Simulation summary

| crystal | symmetry | observed | theory | remark | cell volume per atom [Å^3/atom] |
|---|---|---|---|---|---|
| SnO2 (tin(IV) oxide) | P3221 | SnO2 (P42/mnm): volume 11.91 Å³/atom (diffraction) | PBEsol | - | 16.5 |
| ZrO2 | Pca21 | volume 11.28 Å³/atom (diffraction) | rigid-ion Morse (force field) | - | 11.4 |
| Si3Ge5 | P-43m | - | GFN1-xTB (tight binding) | - | 23.4 |
| LaTaN2F2 | Cmc21 | - | PBE | - | 15.0 |
| MgNiO2 | R-3m | - | MACE-MPA-0 (machine-learned potential) | - | 9.7 |
| GeS (germanium(II) sulfide) | R3m | GeS (Pnma): volume 20.48 Å³/atom (diffraction) | PBE | - | 21.0 |
| Hg2Zn3S5 | R3m | - | Stillinger-Weber (force field) | - | 21.8 |
| rutile titanium(IV) oxide | P42/mnm | volume 10.41 Å³/atom (diffraction) | r²SCAN | - | 10.4 |
| Sb3AsP4 | P1 | - | PET-MAD-S 1.6+D3(BJ) (machine-learned potential) | doubtful: it relaxed to a cell whose proportions differ from the given one's by over 8% | 24.0 |
| LiInS2 (lithium indium disulfide) | R3m | LiInS2 (Pna21): volume 22.43 Å³/atom (diffraction) | MACE-MPA-0 (machine-learned potential) | - | 21.0 |
| GeSiN2O | P21 | - | PBE | - | 13.2 |
| SnGe | I-4m2 | - | GFN1-xTB (tight binding) | - | 28.3 |
| Ti2Cu | I4/mmm | - | r²SCAN | - | 15.2 |
| scheelite-type lutetium vanadate | I41/a | LuVO4 (I41/amd): volume 12.80 Å³/atom (298 K, diffraction) | PBE | - | 11.5 |
| Ga2B3N2P3 | Cm | - | PBEsol | - | 12.2 |
| rock-salt scandium(III) nitride | - | volume 11.39 Å³/atom (diffraction) | PBE | - | 11.5 |
| NbNO | I41md | NbNO (P21/c): volume 10.65 Å³/atom (diffraction) | PBEsol | - | 13.0 |
| bcc elemental tin | Im-3m | Sn (I41/amd): volume 27.06 Å³/atom (298 K, diffraction) | PET-MAD-S 1.6 (machine-learned potential) | - | 26.6 |
| Li2ScBiS4 | C2/m | - | PBE | - | 20.0 |
| W2MoSi6 | C2/m | - | PET-MAD-S 1.6 (machine-learned potential) | - | 13.3 |
| Cd4SeTe3 | R3m | - | PBE | - | 34.7 |
| ZnHgSTe | P3m1 | - | SevenNet-0 (machine-learned potential) | - | 28.5 |
| InTe (indium(II) telluride) | P63/mmc | InTe (Fm-3m): volume 29.22 Å³/atom (diffraction) | SevenNet-0+D3(BJ) (machine-learned potential) | - | 35.6 |
| MgCd2ZnS4 | Amm2 | - | PBE | - | 24.9 |
| Cs2PtF6 (caesium hexafluoroplatinate(IV)) | Fm-3m | - | LDA | - | 18.0 |
| Pb2HfTiO6 | R3m | - | PBE | - | 13.6 |
| In2Al3P5 | Imm2 | - | r²SCAN | - | 22.5 |
| Na2FeZnAs2 | P-4m2 | - | PBEsol | not the ground state | 18.8 |
| HfSiO4 (hafnium(IV) silicate) | Cmmm | HfSiO4 (I41/amd): volume 10.73 Å³/atom (diffraction) | SevenNet-0 (machine-learned potential) | - | 10.3 |
| ZrPt | Cmcm | ZrPt (Pm-3m): volume 18.13 Å³/atom (diffraction) | CHGNet 0.3.0 (machine-learned potential) | doubtful: it relaxed to a cell whose proportions differ from the given one's by over 8% | 19.6 |
| PbHgS2 | R3m | - | MACE-MPA-0 (machine-learned potential) | - | 28.5 |
| Pt12PdAu2 | C2/m | - | PBE | - | 15.9 |